First-principles data

We ran GGA-PBEsol on La3Ni4Si4 (No. 71) (+0.5% equibiaxial strain in (001)) and found that its theoretical bandgap is 0.00 eV. In the lab, unstrained La3Ni4Si4 (Immm) shows a band gap of 0 eV (a metal, no gap).

When ilmenite-type MnSnO3 (No. 148) (under uniaxial strain of +1.5% in the [1-100] direction) is calculated with PBE0, the theoretical bandgap is 3.00 eV.

We ran PBE+D3(BJ) on CdSn3O4 (No. 25) (external pressure of 6 GPa) and found that its theoretical bandgap is 0.00 eV.

We ran HSE06@PBE on cubic perovskite CaHfO3 and found that its theoretical bandgap is 5.55 eV.

When ordered Sn0.125Si0.375Ge0.5 (No. 38) (under uniaxial strain of +1.2% in the [010] direction) is calculated with GGA-PBEsol, the theoretical bandgap is 0.00 eV.

When an ultrathin sheet of SnCdSe2 is calculated with HSE06@PBE, the theoretical bandgap is 2.08 eV.

We ran PBE0@PBE on ordered Cd0.5Zn0.5Se (No. 8) and found that its theoretical bandgap is 2.40 eV. In the lab, Cd0.5Zn0.5Se (alloy, F-43m) shows a band gap of 2.1 eV (experimental value quoted from Adachi's 2009 compilation).

When wurtzite CdTe (from an initial WZ structure) is calculated with PBEsol+D3(BJ), the theoretical bandgap is 0.91 eV. Experiment gives CdTe (P63mc) a band gap of 1.47 eV (film, UV-Vis absorption).

When GeBi3SbS7 (P3m1) is calculated with HSE03, the theoretical bandgap is 0.91 eV.

When CoNiSi4 (No. 12) (+1.5% equibiaxial strain in (001)) is calculated with GGA-PBEsol, the theoretical bandgap is 0.00 eV.

We ran GGA-PBEsol on MoRu2Co (No. 123) and found that its theoretical bandgap is 0.00 eV.

When Al4N3P (Pm) (+1.5% biaxial strain in the (001) plane, other dimensions held) is calculated with HSE06@PBE, the theoretical bandgap is 1.36 eV.

When ordered In0.25Ga0.25Al0.5Sb (No. 6) (under uniaxial strain of -1.5% in the [001] direction) is calculated with PBE0@PBE, the theoretical bandgap is 1.35 eV.

When ZnAl2O4 spinel (No. 227) (-2.4% equibiaxial strain in (001)) is calculated with HSE06@PBE, the theoretical bandgap is 6.17 eV.

When Nb2CoInS2 (No. 6) (-1.5% equibiaxial strain in (001)) is calculated with GGA-PBE, the theoretical bandgap is 0.00 eV.

When Ga2AlP2Sb (No. 119) (constrained to the Ga2AlAs2Sb lattice) is calculated with GGA-PBE (remark: doubtful: the gap is so narrow that the bands may be crossed or inverted), the theoretical bandgap is 0.13 eV.

We ran HSE06@PBE on CaGa4O7 (No. 15) (under uniaxial strain of -1% in the [001] direction) and found that its theoretical bandgap is 4.14 eV.

We ran MS2 on ThCr2Si2-type BaFe2As2 (+3% equibiaxial strain in (001)) and found that its theoretical bandgap is 0.00 eV. Experiment gives unstrained BaFe2As2 (phase not stated) a band gap of 0 eV (a metal, no gap).

We ran GW (G₀W₀@PBE) on ordered WS0.5Se1.5 (No. 156) (remark: doubtful) and found that its theoretical bandgap is 1.25 eV.

When ordered WVS2.5Te1.5 (No. 8) is calculated with r2SCAN+D3(BJ), the theoretical bandgap is 0.00 eV.

When MgZn2Te3 (P3m1) is calculated with HSE06@PBE, the theoretical bandgap is 2.27 eV.

We ran DFT-LDA on PtNi3GeSi3 (No. 6) (uniaxial [001] strain of +3%, laterally clamped) and found that its theoretical bandgap is 0.00 eV.

We ran HSE03 on InPS4 (No. 82) and found that its theoretical bandgap is 3.20 eV. Measurements on it find a band gap of 3.44 eV.

We ran r²SCAN on trigonal BaSi2 (P-3m1) (at 4 GPa) and found that its theoretical bandgap is 0.00 eV. As measured, BaSi2 (phase not stated) at ambient pressure has a band gap of 1.3 eV (indirect, approximate).

When an ultrathin sheet of InSbSeTe2 is calculated with HSE06@PBE (remark: doubtful: the step to a band edge, which was taken from another method's bands, may not hold here), the theoretical bandgap is 0.46 eV.

We ran HSE06@PBE on HgO (P3221) (+0.75% biaxial strain in the (0001) plane) and found that its theoretical bandgap is 2.22 eV. Experiment gives unstrained HgO (Pnma) a band gap of 2.2 eV.

When AlSb (F-43m) (at 0.5 GPa) is calculated with BLYP+SOC, the theoretical bandgap is 1.11 eV. Experiment gives AlSb (F-43m) at ambient pressure a band gap of 1.6 eV (300 K).

When Ba2Ta2O7 (Imma) (+1.5% biaxial strain in the (010) plane) is calculated with HSE06@PBE, the theoretical bandgap is 4.80 eV.

We ran GGA-PBEsol on ZrO2 (Pca21) (+1% biaxial strain in the (100) plane) and found that its theoretical bandgap is 3.67 eV. In experiments on unstrained ZrO2 (phase not stated), the band gap is 5.8 eV.

We ran PBE0@PBE on LuAlO3 (No. 74) (strained +1.5% in shear between [100] and [010]) and found that its theoretical bandgap is 7.12 eV.

When HgZnSb (No. 129) is calculated with rSCAN, the theoretical bandgap is 0.00 eV.

We ran PBEsol+D3(BJ) on AlB3N4 (No. 25) (external pressure of 3 GPa) and found that its theoretical bandgap is 2.15 eV.